At the hybrid DFT (HSE06) level, tetragonal IrTaO<sub>4</sub> (I4<sub>1</sub>md) shows a cell volume per atom of 11.3 Å^3/atom.
At the r²SCAN+D3(BJ) level, Te2As2Se (C2/m) shows a cell volume per atom of 26.5 Å^3/atom.
According to DFT (r2SCAN), hexagonal CaCdSn (P6<sub>3</sub>mc) has a cell volume per atom of 26.5 Å^3/atom.
According to HSE12, tetragonal LaPtSi (I4<sub>1</sub>md) ((001) plane strained biaxially by -1.5%) has a cell volume per atom of 21.7 Å^3/atom.
At the DFT (PBEsol) level, Ti2Ge (I4/mcm) shows a cell volume per atom of 15.8 Å^3/atom.
At the DFT (r2SCAN) level, cubic Cs<sub>2</sub>SrCaBr<sub>6</sub> (Fm-3m) shows a cell volume per atom of 39.8 Å^3/atom.
According to hybrid DFT (HSE06), Ba2AgAu4Sb3 (P-4m2) has a cell volume per atom of 26.0 Å^3/atom.
At the PBE0 level, tetragonal mercuric telluride (P4<sub>2</sub>/mnm) ((001) plane strained biaxially by +1.5%) shows a cell volume per atom of 37.7 Å^3/atom. Measurements on unstrained HgTe (F-43m) find a volume of 33.70 Å³/atom (diffraction).
According to DFT (PBEsol), cubic LiCu<sub>3</sub>TiTe<sub>4</sub> (P-43m) has a cell volume per atom of 24.2 Å^3/atom.
According to rev-vdW-DF2, monoclinic P<sub>2</sub>S (P2<sub>1</sub>/m) has a cell volume per atom of 19.8 Å^3/atom.
According to DFT (r2SCAN), monoclinic Y<sub>2</sub>SiTe (C2/m) has a cell volume per atom of 27.3 Å^3/atom.
According to PET-OMAD-S (machine-learned potential), tetragonal HfTiN<sub>2</sub>O (I4mm) ((110) plane strained biaxially by -0.8%) has a cell volume per atom of 15.3 Å^3/atom.
According to PET-MAD-S 1.6 (machine-learned potential), cubic RaSnO<sub>3</sub> (Pm-3m) has a cell volume per atom of 15.0 Å^3/atom.
According to MS2, cubic NaAg<sub>3</sub>ZrS<sub>4</sub> (P-43m) has a cell volume per atom of 25.0 Å^3/atom.
According to BLYP+U, orthorhombic KHfF<sub>5</sub> (Immm) has a cell volume per atom of 21.5 Å^3/atom.
At the PET-OMAD-S (machine-learned potential) level, cubic CdZnAl<sub>4</sub>O<sub>8</sub> (F-43m) shows a cell volume per atom of 10.0 Å^3/atom.
According to DFT (r2SCAN), tetragonal CuAuZnGeTe<sub>4</sub> (I-4) has a cell volume per atom of 28.6 Å^3/atom.
According to GAM, triclinic Ba<sub>4</sub>Ge<sub>2</sub>SeS<sub>7</sub> (P1) has a cell volume per atom of 30.1 Å^3/atom.
At the r²SCAN+SOC level, BaPdCuSi (R3m) shows a cell volume per atom of 22.1 Å^3/atom.
According to MS-PBEl, tetragonal ScGa<sub>4</sub>N<sub>5</sub> (I-4m2) has a cell volume per atom of 12.2 Å^3/atom.
At the vdW-DF2 level, epsilon-FeSi-type nickel monosilicide shows a cell volume per atom of 12.4 Å^3/atom. When NiSi (Pnma) is measured, the volume is 12.15 Å³/atom (diffraction).
At the DFT (PBEsol) level, tetragonal Ni<sub>3</sub>CuAl<sub>2</sub> (P4/mmm) shows a cell volume per atom of 11.4 Å^3/atom.
At the DFT (PBEsol) level, ZnCdSe2 (P-4m2) shows a cell volume per atom of 25.1 Å^3/atom.
According to vdW-DF2, trigonal WMoSe<sub>3</sub>Te (P3m1) has a cell volume per atom of 24.9 Å^3/atom.
According to DFT (LDA), orthorhombic sodium tetrachlorozincate (Cmmm) has a cell volume per atom of 21.7 Å^3/atom.
At the DFT (PBEsol) level, monoclinic Ag<sub>2</sub>Hf<sub>2</sub>NbPO<sub>10</sub> (C2) shows a cell volume per atom of 14.4 Å^3/atom.
According to DFT (r2SCAN), tetragonal LiAuCl<sub>2</sub> (I-42d) has a cell volume per atom of 23.0 Å^3/atom.
According to EAM (force field), tetragonal TiAg<sub>2</sub>Au (I4/mmm) has a cell volume per atom of 17.3 Å^3/atom.
According to DFT (r2SCAN), trigonal In<sub>3</sub>NAsSb (P3m1) (+1% uniaxial strain parallel to [1-100]) has a cell volume per atom of 25.9 Å^3/atom.
At the DFT (LDA) level, monoclinic Pb<sub>3</sub>CdSe<sub>4</sub> (C2/m) shows a cell volume per atom of 26.4 Å^3/atom.
According to DFT (PBEsol), rhombohedral Pb<sub>3</sub>ZnSe<sub>2</sub>Te<sub>2</sub> (R3m) has a cell volume per atom of 28.2 Å^3/atom.
At the r²SCAN0 level, rhombohedral Sc<sub>5</sub>Ga<sub>3</sub>N<sub>8</sub> (R-3m) shows a cell volume per atom of 10.5 Å^3/atom.